RbK2GdV2O8 (P-3m1): calculated and measured properties

Volume
- calculated, r²SCAN: 16.93 Å³/atom
- calculated, r2SCAN+U: 16.93 Å³/atom
- expt.: 17.03 Å³/atom (diffraction)